CoCu4In3 in P3m1, trigonal was studied in SCAN+rVV10 (remark: doubtful: it includes the strain energy of another functional's geometry), where its formation energy equals 0.33 eV per atom.
Within r²SCAN, SrCaCu2Al6 in Amm2, orthorhombic is found to have a formation energy of -0.31 eV per atom.
Mn3Cu2Zn3 in Immm, orthorhombic was studied in SevenNet-l3i5 (machine-learned potential), where its formation energy equals 0.00 eV per atom.
Within MACE-MPA-0 (machine-learned potential), PdIn in P6/mmm, hexagonal is found to have a formation energy of -0.49 eV per atom. Experimentally, PdIn (Pm-3m) has a formation enthalpy of -122.8 kJ/mol (powder, 320 K, liquid-tin solution calorimetry).
Y2AsP in P4/mmm, tetragonal was studied in MS-B86bl, where its formation energy equals -1.67 eV per atom.
Within PBEsol, Mg2Y3Sn in P-3m1, trigonal is found to have a formation energy of -0.38 eV per atom.
BaBi2O6 in P-31m, trigonal was studied in SCAN (remark: doubtful: it includes the strain energy of another functional's geometry), where its formation energy equals -1.45 eV per atom.
Within mBEEF, In4GaAs4Sb in R3m is found to have a formation energy of -0.31 eV per atom.
Ba4In in I4/m, tetragonal was studied in r2SCAN+SOC, where its formation energy equals -0.26 eV per atom.
Within r2SCAN-L, WCuNi6 in P4/mmm (remark: doubtful: it includes the strain energy of another functional's geometry) is found to have a formation energy of -0.05 eV per atom.
Sr2Zn2As3 in C2/m, monoclinic was studied in LDA (remark: doubtful: it includes the strain energy of another functional's geometry), where its formation energy equals -0.82 eV per atom.
Within WC, LuScTl2Se4 in P2/m (remark: doubtful: it includes the strain energy of another functional's geometry) is found to have a formation energy of -1.27 eV per atom.
Nb4CuTe8 in F-43m, cubic was studied in PET-OMat-S (machine-learned potential), where its formation energy equals -0.37 eV per atom.
Ga3B2P2Sb3 in I-4m2 was studied in rMS-RPBEl (remark: doubtful: it includes the strain energy of another functional's geometry), where its formation energy equals 0.15 eV per atom.
Within PBEsol+D3, SrLa2PbO6 in R-3, rhombohedral is found to have a formation energy of -2.65 eV per atom.
Ag2ZnSnSTe3 in Cm, monoclinic was studied in r²SCAN, where its formation energy equals -0.30 eV per atom.